Q: What does HSE06+D3(BJ) give for ZnAs2F12 [P-1] (1.5 GPa)?
A: The calculated bandgap energy is 6.92 eV.

Task: estimate the r2SCAN result for Ti3Zr2Ge4 [P2_1/c] (biaxially strained by +1.6% in the (001) plane).
Answer: volume per atom 17.5 Å³/atom

Task: estimate the PBEsol result for Pb2Tl2KCs [P4mm].
Answer: volume per atom 38.3 Å³/atom

Q: What does SevenNet-l3i5 (machine-learned potential) give for ZrRhGa [Pnma] (remark: without LO-TO splitting)?
A: The maximum zone-center phonon frequency (no LO-TO splitting) is 241 1/cm.

Task: estimate the r2SCAN result for Rb2MnI6 [Fm-3m].
Answer: density 4.507 g/cm³, mean NN distance 3.010 angstrom, unit-cell edge length a 11.33 angstrom and ⟨d⟩ from the Rb site to its 12 NNs 4.008 angstrom

Q: What does HSE06 give for VPt2S3Se3 [Cm] (on the lattice of SnPt2S3Se3)?
A: The largest local spin magnetic moment μ_spin is 1.821 μ_B.

Q: What does r2SCAN give for V3Pb4O10 [I4/mmm]?
A: The density is 8.925 g/cm³, the mean NN distance is 2.104 angstrom, the unit-cell edge length a is 3.862 angstrom, the unit-cell edge length c is 28.49 angstrom and the avg. 1NN shell distance (Pb site) is 2.724 angstrom.

In experiments on Al2BaO4 (P63), the optical gap is 6.5 eV (roughly, at 10 K, by ultraviolet excitation spectroscopy, on a powder).
Q: What does r2SCAN give for paraelectric Al2BaO4?
A: The calculated bandgap energy is 4.53 eV.

Task: estimate the LDA result for C40 VSi2 [P6_222] (biaxially strained by +0.5% in the (11-20) plane).
Answer: N(E) within ~0.2 eV of EF 0.594 states/eV per atom

Q: What does SevenNet-l3i5 (machine-learned potential) give for Al3ReZr3Si2 [P-62m]?
A: The ΔHf is -0.64 eV/atom.

Q: What does PBEsol give for ZnBa3Se4 [R-3c] (+1.6% uniaxial deformation along [0001])?
A: The volume per atom is 31.9 Å³/atom.

Q: What does r2SCAN+SOC give for W4Ta3 [I4/mmm]?
A: The calculated bandgap energy is 0.00 eV.

Q: What does rVV10 give for Zn2Fe5Cr [I4/mmm] (remark: doubtful)?
A: The lowest zone-center optical phonon frequency (negative if imaginary) is 141.9 1/cm.

Task: estimate the r2SCAN+D3(BJ) result for HSbS2 [C2/m].
Answer: median optical transition energy 4.392 eV

Q: What does r2SCAN give for SnPbCu2La2 [P-6m2] (biaxially strained by +1.6% in the (0001) plane)?
A: The unit-cell edge length a is 4.677 angstrom, the unit-cell edge length c is 8.207 angstrom, the density is 7.806 g/cm³, the mean NN distance is 2.928 angstrom, the shortest Pb–neighbor distance in the first coordination shell is 2.700 angstrom and the longest Pb bond length in the first coordination shell is 2.700 angstrom.

Task: estimate the MACE-MPA-0 (machine-learned potential) result for CuCo2 [P2/m] (remark: without LO-TO splitting).
Answer: maximum zone-center phonon frequency (no LO-TO splitting) 253 1/cm

Task: estimate the HSE06 result for Pb2Sr3Ba3SbGe3 [C2] ((010) biaxial strain, ε∥ = +2%, ε⊥ = 0).
Answer: N(E) within ~0.4 eV of EF 0.443 states/eV per atom

Task: estimate the BEEF-vdW result for Co4RuZr [F-43m] (biaxially strained by +1% in the (001) plane).
Answer: N(E) within ~0.2 eV of EF 1.089 states/eV per atom, spin polarization ratio near the Fermi energy -61.69 % and largest local spin magnetic moment μ_spin 1.492 μ_B

Q: What does MN12-L give for ZrHf3C2 [Pm]?
A: The N(E) within ~0.2 eV of EF is 0.515 states/eV per atom.

Q: What does PET-OMAD-S (machine-learned potential) give for Zr3GeO8 [I-42m] (+0.8% uniaxial deformation along [001])?
A: The strain energy Es is 0.595 meV/atom and the uniaxial stress (tension positive) is 2.174 GPa.

Task: estimate the HSE06 result for MgLi2SnS4 [P-42m] (remark: doubtful).
Answer: electron band mass 0.31 m_0

Q: What does PBEsol give for InAuNi [Imma]?
A: The N(E) within ~0.2 eV of EF is 0.472 states/eV per atom.

Task: estimate the r2SCAN result for P [Pa-3] (at 1.5 GPa) (remark: doubtful).
Answer: N(E) within ~0.4 eV of EF 0.328 states/eV per atom

Q: What does PBEsol give for Al6CoGe2 [P-62m] (P-62m-type order, 42% pairs of dissimilar atoms)?
A: The volume per atom is 16.2 Å³/atom.